## eta-Mn₃N₂ (space group I4/mmm, #139), -2.4% [001] uniaxial strain
LDA results
mean density of states in a window of roughly ±0.4 eV centred on E_F: 0.465 states/eV per atom
largest local magnetic moment (spin contribution): 3.477 μ_B
experiment: unstrained Mn3N2 (I4/mmm): ordered moment 3.4 μB (for Mn, 11 K, neutron powder diffraction)

## SrCaLa₂Pd₄As₄ (space group C2/m, #12)
BEEF-vdW results
mean density of states in a window of roughly ±0.4 eV centred on E_F: 0.397 states/eV per atom
excess enthalpy over a mechanical mixture of P3̄m1 SrLaPd₂As₂ and P3̄m1 CaLaPd₂As₂: 4.215 meV atom⁻¹

## CuPdNi₂ (space group P2/m, #10)
LDA results
mean density of states in a window of roughly ±0.4 eV centred on E_F: 1.457 states/eV per atom
spin polarisation of the electronic states near the Fermi level: -40.75 %
largest local magnetic moment (spin contribution): 0.562 μ_B

## Hf₂Ti₄C₃N (space group C2, #5)
GGA-PBEsol results
mean density of states in a window of roughly ±0.4 eV centred on E_F: 0.481 states/eV per atom
G_VRH: 140.5 GPa
modulus of elasticity (Hill average): 339.0 GPa
highest Γ-point phonon frequency of the simulation cell: 650.4 cm^-1
excess enthalpy over a mechanical mixture of Immm HfTi₂N₂ and Immm HfTi₂C₂: -16.20 meV atom⁻¹
ν (Hill average): 0.207

## SrPtSb-type BaPtAs
LDA results
mean density of states in a window of roughly ±0.4 eV centred on E_F: 0.666 states/eV per atom

## TiNbTa₄C₆ (space group C2/m, #12)
r2SCAN+SOC results
mean density of states in a window of roughly ±0.4 eV centred on E_F: 0.302 states/eV per atom
excess enthalpy over a mechanical mixture of Immm TiTa₂C₃ and Immm NbTa₂C₃: -3.207 meV atom⁻¹

## Ti₆AlInN₂ (space group Fm3̄m, #225)
LAK results
mean density of states in a window of roughly ±0.4 eV centred on E_F: 1.072 states/eV per atom

## Nb₃AlCN (space group P3̄m1, #164)
r2SCAN+SOC results
mean density of states in a window of roughly ±0.4 eV centred on E_F: 0.415 states/eV per atom

## Cu4Ni2Sn3Sb3 (space group R32), +3% biaxial strain in the (11-20) plane
GGA-PBEsol results
mean density of states in a window of roughly ±0.4 eV centred on E_F: 0.415 states/eV per atom
mean in-plane stress σ_∥ (positive = tensile): 3.865 GPa

## Hg₂SiGeTe₂ (space group Pm, #6)
N12-SX results
mean density of states in a window of roughly ±0.4 eV centred on E_F: 0.229 states/eV per atom

## Pd₃Te₂ (space group R32, #155)
GGA-PBEsol results
mean density of states in a window of roughly ±0.4 eV centred on E_F: 0.348 states/eV per atom

## Ba₂Cu₃Ag (space group Cm, #8)
GGA-PBEsol results
mean density of states in a window of roughly ±0.4 eV centred on E_F: 0.444 states/eV per atom
highest Γ-point phonon frequency of the simulation cell: 173.3 cm^-1
excess enthalpy over a mechanical mixture of P6/mmm BaAg₂ and P6/mmm BaCu₂: 10.23 meV atom⁻¹

## Ti₃VCr₂N₆ (space group C2/m, #12)
HSE12 results
mean density of states in a window of roughly ±0.4 eV centred on E_F: 0.139 states/eV per atom
spin polarisation of the electronic states near the Fermi level: -98.31 %
largest local magnetic moment (spin contribution): 2.537 μ_B

## Ti2VAlC2 (space group P3m1), on the lattice of Ti2NbAlC2
rMS-RPBEl results
mean density of states in a window of roughly ±0.4 eV centred on E_F: 0.379 states/eV per atom

## ZrMg₅ (space group P2/m, #10)
r²SCAN results
mean density of states in a window of roughly ±0.4 eV centred on E_F: 0.617 states/eV per atom
highest Γ-point phonon frequency of the simulation cell: 278.3 cm^-1

## Nb2CoRh5 (space group I4/mmm)
r²SCAN results
mean density of states in a window of roughly ±0.4 eV centred on E_F: 0.647 states/eV per atom
highest Γ-point phonon frequency of the simulation cell: 263.9 cm^-1
excess enthalpy over a mechanical mixture of Pm3̄m NbRh₃ and Pm3̄m NbCo₃: 20.75 meV atom⁻¹

## Y₃Sc₅O₄ (space group C2, #5)
HSE results
mean density of states in a window of roughly ±0.4 eV centred on E_F: 0.404 states/eV per atom
excess enthalpy over a mechanical mixture of I41/amd Sc₂O and I41/amd Y₂O: 47.66 meV atom⁻¹